r²SCAN+rVV10 run on YPSe₄ [P1̄] finished: hole effective mass at 4° from the normal to the ac plane = 0.86 m0, effective hole mass along a direction tilted 8° from the c axis = 1.8 m0, hole effective mass at 8° from the normal to the bc plane = 4.5 m0
r²SCAN+rVV10 run on Sr₅Si₂As₆ [Pbam] finished: c-axis hole effective mass = 0.19 m0, effective mass of holes in the b direction = 3.1 m0, effective mass of holes in the a direction = 6.0 m0
r²SCAN+rVV10 run on BaSe₂O₅ [C2/c] finished: hole effective mass at 3° from the normal to the bc plane = 0.68 m0, effective mass of holes in the b direction = 2.7 m0, effective hole mass along a direction tilted 3° from the c axis = 7.8 m0
r²SCAN+rVV10 run on BaCuBSe₃ [C2/m] finished: effective mass of holes in the b direction = 0.28 m0, hole mass mh at 23 degrees from [101] = 1.5 m0, [101̄] hole mass = 6.3 m0
DFT (r2SCAN) run on Na2B2S7 [C2/c] finished: effective hole mass along a direction tilted 11° from the c axis = 1.5 m0, effective mass of holes in the b direction = 2.1 m0, hole effective mass at 11° from the normal to the bc plane = 4.2 m0
r²SCAN+rVV10 run on Mg6Bi3Sb [Cmc21] finished: effective mass of holes in the a direction = 0.36 m0, c-axis hole effective mass = 0.68 m0, effective mass of holes in the b direction = 0.77 m0
r²SCAN+rVV10 run on Na3Bi2USe6 [C2/m] finished: effective mass of holes in the b direction = 30 m0, hole effective mass at 3° from the normal to the bc plane = 37 m0
DFT (r2SCAN) run on LiPr2(CN2)2F3 [C2/c] finished: effective hole mass mh along the reciprocal axis a* = 2.9 m0, effective mass of holes in the b direction = 7.6 m0, c-axis hole effective mass = 12 m0
r²SCAN+rVV10 run on Ca₄Bi₂S [I4/mmm] finished: hole effective mass in the ab plane = 0.75 m0, c-axis hole effective mass = 0.16 m0
r²SCAN+rVV10 run on RbMgUTe3 [P21/m] finished: effective mass of holes in the b direction = 0.60 m0
r²SCAN+rVV10 run on Ba₂GaAsO [P2₁/m] finished: effective mass of holes in the b direction = 0.39 m0, hole effective mass at 16° from the normal to the bc plane = 0.41 m0, effective hole mass along a direction tilted 16° from the c axis = 2.1 m0
r²SCAN+rVV10 run on BSeF [Pm] finished: effective mass of holes in the b direction = 0.15 m0, effective mass of holes in the a direction = 0.97 m0
r²SCAN+rVV10 run on SnSe [Cmcm] finished: effective mass of holes in the b direction = 0.30 m0, effective mass of holes in the a direction = 1.2 m0, c-axis hole effective mass = 1.2 m0; vs experiment: SnSe (orthorhombic Pnma (layered, black-phosphorus-like)): hole mass = 0.2 m_e (Shubnikov-de Haas oscillations); SnSe (orthorhombic Pnma layered): hole mass = 0.16 m_e (single crystal, along c, 20 K, ARPES)
r²SCAN+U run on FeHfF₆ [P1̄] finished: [101̄] hole mass = 14 m0
r²SCAN+rVV10 run on NdY₂In₃Se₆ [C2/m] finished: effective hole mass along the ab-plane normal = 0.14 m0, effective mass of holes in the a direction = 0.36 m0, effective mass of holes in the b direction = 0.36 m0
DFT (r2SCAN) run on Na3Pb2US6 [C2/m] finished: effective mass of holes in the a direction = 20 m0, effective mass of holes in the b direction = 20 m0
DFT (r2SCAN) run on NaMnSeS [Pmmn] finished: effective mass of holes in the b direction = 0.27 m0, effective mass of holes in the a direction = 1.1 m0, c-axis hole effective mass = 5.2 m0
r²SCAN+rVV10 run on NaHg₂GaCl₄ [P1] finished: effective mass of holes in the a direction = 0.30 m0, hole effective mass at 16° from the normal to the ac plane = 0.93 m0, effective hole mass along the ab-plane normal = 12 m0
DFT (r2SCAN) run on RbSr₂NbO₅ [Immm] finished: effective mass of holes in the b direction = 1.8 m0, c-axis hole effective mass = 9.0 m0, effective mass of holes in the a direction = 16 m0
DFT (r2SCAN) run on Na₆IrO₆ [R3̄] finished: hole effective mass in the ab plane = 6.5 m0, c-axis hole effective mass = 9.0 m0
DFT (r2SCAN) run on LiNdBe₂H₈ [P3̄] finished: hole effective mass in the ab plane = 1.0 m0, c-axis hole effective mass = 1.1 m0
DFT (r2SCAN) run on Na₂S₅ [Pba2] finished: effective mass of holes in the a direction = 1.6 m0, c-axis hole effective mass = 2.1 m0, effective mass of holes in the b direction = 4.6 m0
r²SCAN+rVV10 run on Sr2CaSnS4 [P2/m] finished: hole effective mass mh* at 10° from the (001) normal = 0.44 m0, effective mass of holes in the b direction = 0.76 m0, valence-band hole effective mass at an angle of 10° to a = 1.5 m0
r²SCAN+rVV10 run on Be₂Br₃Cl [Cm] finished: effective mass of holes in the b direction = 2.7 m0, effective hole mass along a direction tilted 8° from the c axis = 3.1 m0, hole effective mass at 8° from the normal to the bc plane = 7.1 m0